Crystal & Symmetry & Case & Theory & Remark & Result & experiment \\
\hline
iron platinum & Pm-3m, #221 & - & DFT (PBE) & not the ground state & volume 14 Å³/atom & FePt (P4/mmm): volume 13.70 Å³/atom (diffraction) \\
GeSiTaZr & Pmm2, #25 & ε$_{biax}$ = -0.5% in the (010) plane & DFT (PBEsol) & - & lattice constant a 3.706 Å; lattice constant b 7.678 Å; lattice constant c 4.749 Å; density 9.165 g/cm³; mean distance to the nearest neighbour 2.651 Å; shortest distance from Zr to its first shell of neighbours 2.709 Å & - \\
bcc iron & - & - & r2SCAN meta-GGA & - & density of states within about 0.2 eV of the Fermi level 0.751 states/eV per atom; mean Fermi velocity 4.446 10⁵ m/s; spin polarisation near the Fermi level -67.66 %; shear modulus (Hill average) 64.97 GPa; Young's modulus (Hill average) 174.5 GPa; elastic constant C11 230.2 GPa & shear modulus 81.6 GPa (bcc), Young's modulus 210 GPa (α, 293 K), C11 242 GPa (bcc, extrapolated to 0 K) \\
Li$_2$PbSn & P4/mmm, #123 & - & vdW-DF-cx & - & energy of formation -0.3 eV/atom & - \\
Pb2SnTiO6 & Pmm2 & - & DFT (PBE) & - & longest distance from Ti to its first shell of neighbours 1.736 Å & - \\
antiperovskite Fe3RhN & Pm-3m & - & DFT (PBEsol) & - & density of states within about 0.2 eV of the Fermi level 0.962 states/eV per atom; spin polarisation near the Fermi level -21.43 %; largest spin moment on one atom 2.295 μB & - \\
sodium nickel cobalt arsenide (Na$_2$NiCoAs$_2$) & P$\bar{4}$m2 & - & DFT (PBE) & - & theoretical band gap 0.0 eV & - \\
ordered AlP$_{0.875}$As$_{0.125}$ & Cm, #8 & - & DFT (PBE) & without LO-TO splitting & top optical phonon 425 cm-1 & - \\